{"compound": "Na₃TaSe₄", "space_group": "I-43m, No. 217", "method": "HSE06", "calculated band gap Eg [eV]": 2.4}
{"compound": "Ba₂ZrSi₂O₈", "space_group": "P4bm, No. 100", "method": "r²SCAN", "formation energy per atom [eV atom⁻¹]": -3.3}
{"compound": "CaCoN", "space_group": "P4/mmm, No. 123", "method": "r²SCAN", "mean atomic volume [Å3/atom]": 15}
{"compound": "UO (uranium monoxide)", "space_group": "R-3m, No. 166", "method": "r²SCAN", "highest magnetic moment on any atom [Bohr magnetons]": 1.69, "magnetization [T]": 0.86, "magnitude of the spin polarisation of the Fermi-level density of states [%]": 50, "energy of the lowest non-ferromagnetic order relative to the ferromagnetic state [meV per magnetic atom]": 18}
{"compound": "hexagonal Cs₂AgCrCl₆", "method": "r2SCAN+U", "density [g/cc]": 3.78, "energy relative to competing phases [meV/atom]": -11}
{"compound": "Ta₄MoC₅", "space_group": "I4/m, No. 87", "system": "compare: mixture", "method": "LDA against the same mixture", "LDA energy relative to the mixture of competing phases [meV/atom]": 60}
{"compound": "CsF₄", "space_group": "I-42d, No. 122", "method": "r²SCAN", "formation energy per atom [eV atom⁻¹]": -1.2}
{"compound": "Na₂Hg₂S₃", "space_group": "I2₁3, No. 199", "method": "HSE06", "calculated min. direct gap [eV]": 2.36}
{"compound": "NaTiSi2O6", "space_group": "C2/c", "method": "HSE06", "calculated min. direct gap [eV]": 2.82}
{"compound": "YPaBr8", "space_group": "I-4", "method": "r2SCAN+rVV10", "density [g/cc]": 5.47, "energy relative to competing phases [meV/atom]": 29, "cohesive energy Ec [eV atom⁻¹]": 4.07}
{"compound": "Mn₃FeSb₄", "space_group": "Cmce, No. 64", "method": "PBE with spin-orbit coupling in second variation", "MAE per unit volume K (PBE) [MJ/m³]": 0.02, "GGA-PBE anisotropy energy E_MAE per magnetic atom [meV]": 0.004, "GGA-PBE orbital moment μL of the atom with the largest local moment [Bohr magnetons]": 0.047}
{"compound": "monoclinic lithium metaborate", "method": "r²SCAN", "mean atomic volume [Å3/atom]": 9, "measured": "volume 9.26 Å³/atom (diffraction)"}
{"compound": "Y₄N₂SeS₂", "space_group": "C2/m, No. 12", "method": "HSE06", "calculated band gap Eg [eV]": 2.3}
{"compound": "Na₂PbS₂", "space_group": "Pbcn, No. 60", "method": "r²SCAN", "density [g/cc]": 4.16, "energy relative to competing phases [meV/atom]": 68, "cohesive energy Ec [eV atom⁻¹]": 3.14}
{"compound": "Sm₂MgGa₂", "space_group": "P4/mbm, No. 127", "method": "PBE", "density [g/cc]": 6.23, "energy relative to competing phases [meV/atom]": 15, "N(EF) [per eV per atom]": 0.82}
{"compound": "A15 Nb3Ga", "space_group": "Pm-3n", "method": "PBE", "bulk modulus B [GPa]": 164, "measured": "bulk modulus 198 GPa (powder)"}
{"compound": "KSbS₂", "space_group": "C2/c, No. 15", "method": "PBE", "density [g/cc]": 2.99, "energy relative to competing phases [meV/atom]": -38, "cohesive energy Ec [eV atom⁻¹]": 3.18, "measured": "density 3.19 g/cm³ (direct density measurement)"}
{"compound": "CrVO4-type gallium phosphate", "space_group": "Cmcm, No. 63", "method": "r2SCAN0", "net magnetic moment μ [μB per atom]": 0.0}
{"compound": "CaRh₂As₂", "space_group": "I4/mmm, No. 139", "method": "r²SCAN", "bulk modulus B [GPa]": 105}
{"compound": "CrAsO₃ (chromium(III) arsenite)", "space_group": "R-3, No. 148", "method": "r2SCAN+U", "formation energy per atom [eV atom⁻¹]": -1.9}
{"compound": "Cs2KAuF6", "space_group": "I4/mmm", "method": "r2SCAN+rVV10", "net magnetic moment μ [μB per atom]": 0.0}
{"compound": "Li7Ag5S6", "space_group": "C2", "method": "r2SCAN+rVV10", "mean atomic volume [Å3/atom]": 17}
{"compound": "RbCu₂I₃", "space_group": "Cmcm, No. 63", "method": "rev-vdW-DF2", "density [g/cc]": 4.87, "energy relative to competing phases [meV/atom]": 19}
{"compound": "CaSc2HfO6", "space_group": "P21", "method": "r²SCAN", "mean atomic volume [Å3/atom]": 12}